Computed values

[r²SCAN] W4Cr [R-3m], -3% biaxial strain in the (11-20) plane, other dimensions held: calculated energy gap = 0.0 eV
[mBJ] TiGeSiO6 [P2], -3.6% uniaxial strain along [001], other dimensions held: calculated energy gap = 5.3 eV
[r²SCAN] Zr11VO24 [Pmm2]: calculated energy gap = 0.9 eV
[AM05+U] CaMnC2O6 [R-3]: calculated energy gap = 3.8 eV
[HSE06@PBE] AlB2N3 [Cm], +2.4% biaxial strain in the (001) plane: calculated energy gap = 4.3 eV
[B3LYP] RbKNb2O6 [P4/mmm], +1.6% uniaxial strain along [001]: calculated energy gap = 3.1 eV
[LDA] hafnium trisulfide [P2_1/m]: calculated energy gap = 0.8 eV; vs expt.: optical gap = 2.8 eV (ZrSe3 type, optical absorption)
[GGA-PBE] Cs2PdI6 [Fm-3m] (remark: doubtful: the gap is so narrow that the bands may be crossed or inverted): calculated energy gap = 0.1 eV
[RPBE] copper(I) phosphide [P-3m1]: calculated energy gap = 0.0 eV
[LAK] AuBeSb [P6_3mc]: calculated energy gap = 0.0 eV
[GGA-PBE] Zn2SSe [P3m1], +2% biaxial strain in the (0001) plane: calculated energy gap = 1.4 eV
[PBEsol+U] TiGeSi2O8 [P3m1], at 15 GPa: calculated energy gap = 4.7 eV
[revPBE] In3AlP4 [R3m], -2% biaxial strain in the (0001) plane: calculated energy gap = 1.2 eV; vs expt.: In3AlP4 (alloy, P63mc): band gap = 2.05 eV (nanostructure, 300 K, cathodoluminescence)
[GGA-PBEsol] MgCu2SnTe4 [I-4], on the lattice of MgCu2GeTe4: calculated energy gap = 0.0 eV
[HSE06@PBE] chalcopyrite ZnSnP2 [I-42d]: calculated energy gap = 1.7 eV; vs expt.: band gap = 1.62 eV
[AM05] VCoSi [F-43m], +2% uniaxial strain along [001]: calculated energy gap = 0.5 eV
[LDA] Cu2TlSe2O10 [C2/m], -1.5% biaxial strain in the (001) plane: calculated energy gap = 0.0 eV
[PBE0] Si2GeSn [Pmm2], +3% biaxial strain in the (001) plane (remark: doubtful: the step to a band edge, which was taken from another method's bands, may not hold here): calculated energy gap = 1.3 eV
[HSE06@PBE] MgCdZn2O4 [P3m1], P3m1 order with 30% unlike pairs: calculated energy gap = 1.8 eV
[rev-vdW-DF2] TeCrO6 [Amm2]: calculated energy gap = 0.0 eV
[r²SCAN] Ta2W3Ge5Si5 [Cm], -2.4% uniaxial strain along [010]: calculated energy gap = 0.0 eV
[HSE] CdZnSeTe [P3m1], +1% biaxial strain in the (0001) plane: calculated energy gap = 0.5 eV
[GGA-PBEsol] CoCrS2I2, free-standing 2D crystal, on the lattice of CoCrS2Br2: calculated energy gap = 0.0 eV
[HSEsol] Na2AuScF6 [Fm-3m]: calculated energy gap = 2.6 eV